Simulation summary

Calculations on Nb$_{2}$Ru$_{3}$In (space group P4/mmm) with HSE06 yield a mean density of states in a window of roughly ±0.2 eV centred on E$_{F}$ of 0.586 states/eV per atom.
With SevenNet-l3i5 (machine-learned potential), we obtain for InScSeTe$_{2}$ (space group R$\bar{3}$m) (remark: doubtful: it includes the strain energy of another functional's geometry) a heat of formation of -0.8 eV/atom.
With r²SCAN, we obtain for Mg$_{4}$AuTl (space group I422) (remark: without LO-TO splitting) a highest optical phonon frequency at Γ of 254 cm^-1.
With SG4, we obtain for Cu$_{2}$ZnAsS$_{4}$ (space group I$\bar{4}$2m) a heat of formation of -0.2 eV/atom.
Calculations on Y$_{2}$NiZn (space group P4/mmm) with HSE06 (remark: doubtful) yield a mean magnitude of the group velocity on the Fermi surface of 5.847 10⁵ m/s.
As measured, SiC (R3m) at ambient pressure has a volume of 10.33 Å³/atom (diffraction). With GFN1-xTB (tight binding), we obtain for SiC (space group Cmmm) (2 GPa) a volume of 15 Å³ per atom.
As measured, Au3Cu (ordered L1_2, Pm-3m) has a band gap of 0 eV (metallic, no gap). Calculations on Au3Cu (space group P63/mmc) with vdW-DF3-opt1 yield a computed E$_{g}$ of 0.0 eV.
With HISS, we obtain for MgCd2Zn2O5 (space group R3m) (+2% biaxial strain in the (10-10) plane) a volume of 14 Å³ per atom.